Computed values

When Mg1 S3 Si1 (R3̄) is calculated with HSE06+D3 (remark: without LO-TO splitting), the highest phonon wavenumber at q = 0 (without LO–TO splitting) is 483 cm⁻¹. When Cu2 O1 (Fm3̄m) is calculated with optB88-vdW (remark: without LO-TO splitting), the highest phonon wavenumber at q = 0 (without LO–TO splitting) is 83 cm⁻¹. Experimentally, Cu2 O1 (Pn-3m) has a highest zone-centre phonon of 79 meV (Γ4- (Γ15-) mode). We ran PET-OMat-S (machine-learned potential) on tetragonal VIr (remark: without LO-TO splitting) and found that its highest phonon wavenumber at q = 0 (without LO–TO splitting) is 227 cm⁻¹. We ran PET-OMAD-S (machine-learned potential) on In1 La1 Si2 (P3̄m1) (remark: without LO-TO splitting) and found that its highest phonon wavenumber at q = 0 (without LO–TO splitting) is 303 cm⁻¹. When Mg2GeO4 (Imma) is calculated with SevenNet-l3i5 (machine-learned potential) (remark: without LO-TO splitting), the highest phonon wavenumber at q = 0 (without LO–TO splitting) is 740 cm⁻¹. Experiment gives Mg2GeO4 (Fd-3m) a highest zone-centre phonon of 777 cm⁻¹ (powder, Raman). We ran r2SCAN on Ge2 Ru3 Ta1 (P4/mmm) (uniaxially strained by +0.8% along [001]) (remark: without LO-TO splitting) and found that its highest phonon wavenumber at q = 0 (without LO–TO splitting) is 252 cm⁻¹. When Ag1 Au2 Ru1 (I4̄m2) is calculated with r2SCAN (remark: without LO-TO splitting), the highest phonon wavenumber at q = 0 (without LO–TO splitting) is 180 cm⁻¹. When C1 Ti1 Y1 (P4/nmm) (cell parameters taken from YTiO) is calculated with HSE06 (remark: without LO-TO splitting), the highest phonon wavenumber at q = 0 (without LO–TO splitting) is 796 cm⁻¹.